monoclinic arsenious sulfide (C2/m), neutral V_As center (3-fold site), As-rich case, periodic cell with 30 atoms
functional: PBE+D3
remark: doubtful: it includes the strain energy of another functional's geometry
defect formation energy: 2.14 eV

monoclinic Ag₂CuSn (P2₁/m), -1.2% biaxial strain in the (001) plane, indexed on the ordered cell
functional: GGA-PBEsol
density of electronic states g(E) within roughly 0.4 eV on either side of the Fermi level: 0.262 states/eV per atom

NbVN2 (P-6m2)
functional: r²SCAN
lattice constant a: 2.857 Å
c lattice constant: 5.519 Å

hexagonal CoZn (P6/mmm)
functional: PET-OMat-S (machine-learned potential)
heat of formation: 0.08 eV/atom

trigonal NiCuAl (P3m1)
functional: PET-OMat-S (machine-learned potential)
remark: without LO-TO splitting
highest optical phonon frequency at Γ: 337 cm-1

In2PSb (Pmn21)
functional: PET-OMat-S+D3(BJ) (machine-learned potential)
polycrystalline shear modulus in the Voigt-Reuss-Hill approximation: 25.51 GPa
Young's modulus (Voigt–Reuss–Hill average): 65.37 GPa
highest phonon frequency at q = 0 for the cell used in the calculation: 306.3 cm-1
Poisson's ratio (Voigt–Reuss–Hill average): 0.281
HV (empirical estimate): 3.852 GPa
speed of sound (longitudinal, polycrystalline): 3.976 km/s

1T-titanium(IV) selenide, neutral Hᵢ center, 27-atom simulation cell
functional: PBE+D3(BJ)
density of electronic states g(E) within roughly 0.4 eV on either side of the Fermi level: 0.349 states/eV per atom

α-trisilicon tetranitride, O_N center (site 2 of 4), substituted fraction x = 1/16
functional: PBE+D3(BJ)
computed largest Eg near the Fermi energy: 4.429 eV
computed HOMO-LUMO energy gap ΔEHL: 0.000 eV
experiment: undoped Si3N4 (P31c): optical gap 5.6 eV (powder, diffuse reflectance edge)

trigonal In₂Ga₄P₃As₃ (P3m1), Sn_In center (next to 4 As), substituted fraction x = 1/6
functional: PBE+D3(BJ)
remark: doubtful: it includes the strain energy of another functional's geometry
energy of substitution: 0.69 eV

tetragonal ZrHfN₂ (P4/mmm), (110) surface plane, 11.3 Å thick film
functional: revPBE
remark: doubtful: it includes the strain energy of another functional's geometry
surface energy σ: 1.20 J/m²

chalcopyrite CdSnAs2 (I-42d), (110) surface, 8.6 Å film
functional: PBE+D3
ionization energy: 4.84 eV

orthorhombic Nb₂MnSi₆ (C222), (001) surface plane, 6.5 Å thick film
functional: GGA-PBE
density of electronic states g(E) within roughly 0.2 eV on either side of the Fermi level: 0.677 states/eV per atom
max. atomic spin moment ms: 0.002 μB

PdTe2 (Pa-3)
functional: GGA-PBEsol
volume per atom: 23.7 Å³ per atom
experiment: PdTe2 (P-3m1): volume 23.90 Å³/atom (113 K, diffraction)

cubic Ti₃Sn (Pm-3m), neutral Ti_Sn center, Sn-rich case, periodic cell with 32 atoms
functional: GGA-PBE
remark: doubtful: it includes the strain energy of another functional's geometry
defect formation energy: 1.14 eV

orthorhombic HfTiCSi (Pmc2₁), B_C center, substituted fraction x = 1/8
functional: optB88-vdW
density of electronic states g(E) within roughly 0.4 eV on either side of the Fermi level: 0.358 states/eV per atom

tetragonal CoNiSi₂ (P4/mmm), (110) surface plane, 9.8 Å thick film
functional: SevenNet-0 (machine-learned potential)
surface energy σ: 0.42 J/m²

rhombohedral Bi2Se3 (R-3m), sheet, 3 layers
functional: r2SCAN+D3(BJ)
ionization energy: 5.67 eV

Ni3In (Pm-3m)
functional: GGA-PBE
lattice constant a: 3.744 Å
D_calc: 9.201 g cm⁻³
average nearest-neighbor distance ⟨dNN⟩: 2.648 Å
shortest nearest-neighbor distance: 2.648 Å
experiment: a = 3.75 Å (powder)

trigonal Hf₃SnSe₈ (P-3m1), atomically thin sheet, number of layers: 2
functional: GGA-PBEsol
work function Φ: 5.74 eV

InAlN2 (P3m1), neutral N vacancy (next to 3 Al and 1 In), under +1.5% of biaxial strain in the (0001) plane (on the ordered crystal's own axes), 36-atom cell
functional: GGA-PBE
remark: doubtful
total spin magnetic moment of the cell: 0.404 μB
max. atomic spin moment ms: 0.009 μB

scheelite-type HfSiO4 (I41/a)
functional: rev-vdW-DF2
computed Eg: 4.90 eV
experiment: HfSiO4 (amorphous): band gap 6.0 eV

orthorhombic CaSn (Cmcm), (100) surface plane, 7.2 Å thick film
functional: GGA-PBE
average nearest-neighbor distance ⟨dNN⟩: 3.063 Å
film thickness t from the outermost nuclear positions: 4.899 Å
shortest nearest-neighbor distance: 2.866 Å

NiAs-type PtSn (P63/mmc), (10-10) surface, 10.7 Å film
functional: GGA-PBEsol
surface energy σ: 1.07 J/m²

hexagonal PbZnTe₂ (P6₃mc)
functional: DFT-LDA
volume per atom: 32.6 Å³ per atom

rhombohedral Al₇P₃As₂Sb₂ (R3m), neutral V_Sb center (site 1 of 2), 56-atom simulation cell
functional: r²SCAN
avg. 1NN radial relaxation around the defect (+ outward, − inward): -0.226 Å
displacement d_max of the most displaced host atom: 0.445 Å

rhombohedral TlYS₂ (R-3m), Sn_Y center, 25% Sn substitution
functional: r²SCAN
lattice constant a: 4.008 Å
c lattice constant: 22.48 Å
⟨d⟩ from the doped site to its 6 NNs: 2.720 Å
change in average atomic volume: -0.583 %

monoclinic Ga₃AsP₂ (Cc)
functional: GGA-PBEsol
computed Eg: 1.32 eV

Ga6P5N (P31m)
functional: GGA-PBEsol
remark: doubtful
εs: 13.0

monoclinic Nb₄AsN₃ (C2)
functional: GGA-PBE
mixing energy relative to NbN and NbAs in the I41md structure: 373.7 meV/atom

monoclinic TaSnSe₄ (P2/m)
functional: r2SCAN+rVV10
heat of formation: -0.65 eV/atom

monoclinic CoNiB₂ (P2₁/m)
functional: DFT-LDA
density of electronic states g(E) within roughly 0.2 eV on either side of the Fermi level: 0.466 states/eV per atom

zinc-blende hafnium(IV) carbide, (110) surface plane, 14.1 Å thick film
functional: DFT-LDA
ionization energy: 3.06 eV